C8H7CoN3OS2 (P-1): calculated and measured properties

Volume: calculated: r²SCAN+rVV10 11.77 Å³/atom | expt.: 12.69 Å³/atom (298 K, diffraction)